Si4 Ta1 Ti2 W1 in Pmm2, orthorhombic, under biaxial strain of -1% in the (100) plane / DFT (PBEsol) / volume 14.7 A^3/atom
Nb2 Ni1 Pt1 Si2 in R3̄m, rhombohedral, using the Nb₂CoNiSi₂ cell parameters / DFT (PBE) / electronic density of states near the Fermi level (within about 0.2 eV) 0.691 states/eV per atom
beta1-NiZn / DFT (PBE) / volume 12.2 A^3/atom; vs measured: volume 12.19 Å³/atom (diffraction)
Li2 Nb1 O6 Ta1 in R3, rhombohedral, applied [112̄0]–[0001] shear of +3.38% / HSE06@PBE / calculated bandgap energy 5.43 eV
Al2 Sn1 Zr1 in Pmm2, orthorhombic, -2% strain applied along the [100] axis / DFT (PBE) (remark: doubtful: the differences between the cells may be largely numerical noise or rounding) / ⟨dNN⟩ 2.970 angstrom / shortest bond length from Al to its first coordination sphere 2.953 angstrom
Hf3SiO8 in P2/m / revPBE / calculated bandgap energy 3.10 eV
magnesium metasilicate in C2/m, monoclinic, under biaxial strain of +4.5% in the (001) plane / DFT (PBE) / electron effective mass m* 0.44 m_0
Ba1 Hf2 O6 Pb1 in P4/mmm, tetragonal, +2.25% (110) biaxial strain, out-of-plane dimension fixed / DFT (PBEsol) (remark: doubtful) / directionally averaged hole effective mass (harmonic mean) 1.570 m_0 / E(ε) − E(0) 16.80 meV/atom